First-principles data

monoclinic SnTeS₄ [C2/m, No. 12]
functional: r²SCAN+D3(BJ)-ATM+SOC
orientationally averaged effective hole mass (harmonic average): 0.641 m₀

tetragonal Cu₄O₃ [I4₁/amd, No. 141]
functional: r²SCAN
lattice parameter a: 5.803 Å
cell length c: 9.845 Å
experiment: a = 5.837, c = 9.932 Å

trigonal Bi₂Cs₃Cl₉ [P321, No. 150]
functional: GGA-PBEsol
computed widest gap in the density of states around EF: 3.008 eV
computed HOMO-LUMO energy gap ΔEHL: 3.008 eV
experiment: Bi2Cs3Cl9 (Pnma): optical gap = 3.28 eV (spectroscopic ellipsometry)

monoclinic MoWS₄ [Pc, No. 7]
functional: r²SCAN+D3(BJ)
remark: doubtful
average electron effective mass: 0.67 m₀